Calculated properties

tetragonal SrZn2Al2 (I4/mmm, #139) / linear response in PBEsol / EPC constant λ: 0.32
K2CaAs2 (Immm) / the Wannier-Mott model (on r²SCAN's masses and permittivity) / exciton radius in the hydrogenic Wannier-Mott model: 23.8 Å / exciton binding energy Eb (Wannier–Mott model): 0.042 eV
Li3MnOF3 (P4/nmm) / r2SCAN meta-GGA / V/N: 9.0 Å3/atom
monoclinic SbAsO3 (P21, #4) / rev-vdW-DF2 / magnetic moment: 0.00 μ_B/atom
SrCaPb (Pnma), element: Sr / a learned potential, harmonic, on a structure that the potential relaxed and DFT didn't / lowest Γ-point optical phonon frequency from a machine-learned potential (negative if imaginary): 50 cm^-1 / maximum phonon frequency at Γ from a machine-learned interatomic potential (no NAC): 189 cm^-1 / phonon ω_min over cell-doubling q (ML potential, < 0 if imaginary): 32 cm^-1 / largest imaginary phonon frequency from a machine-learning potential (given as negative, 0 if none): 0 cm^-1 / highest phonon wavenumber calculated with a machine-learning force field: 195 cm^-1 / average phonon frequency from a machine-learning interatomic potential: 105 cm^-1
BaSrNH (R3m) / r²SCAN+rVV10 / V/N: 21.4 Å3/atom
hexagonal YHSe (P-6m2, #187) / r²SCAN+D4 / magnetic moment: 0.00 μ_B/atom
orthorhombic LaSn2 (Cmmm, #65) / DFT (PBEsol) / E_f: -0.72 eV per atom
cubic NiBe2Zn (Fm-3m, #225) / r2SCAN meta-GGA / V/N: 9.7 Å3/atom
monoclinic Si17N21 (C2/m, #12) / r2SCAN meta-GGA / minimum CB to CB+1 separation ΔE_min around the CBM: 0.00 eV / closest approach in energy of the top valence band to the next lower band around the VBM: 0.50 eV / energy separation between the CBM and the opposite-spin conduction band edge: 0.00 eV / abs(Ev↑ − Ev↓): 0.00 eV
monoclinic rubidium tribromide (RbBr3) (C2/m, #12) / r2SCAN meta-GGA / V/N: 38.3 Å3/atom
monoclinic Th2ReTcAl2 (C2/m, #12) / r²SCAN+rVV10 / ρ_calc: 11.25 g/cm^3 / energy above the convex hull of competing phases: 42 meV atom⁻¹ / atomization energy per atom: 6.14 eV per atom / electronic density of states at the Fermi level N(EF): 0.74 per eV per atom
trigonal thallium(I) sulfide (Tl2S) (P-3m1, #164) / r²SCAN+rVV10 / V/N: 30.0 Å3/atom [lab value: volume = 28.71 Å³/atom (diffraction)]
cubic NaAgPo6 (Pm-3m, #221) / r²SCAN+rVV10 / E_f: -0.14 eV per atom
orthorhombic cesium peroxide (Cs2O2) (Immm, #71) / HSE06 hybrid DFT / computed VBM–CBM gap: 3.14 eV
La2C2H (C2/c) / r2SCAN meta-GGA / magnetic moment: 0.00 μ_B/atom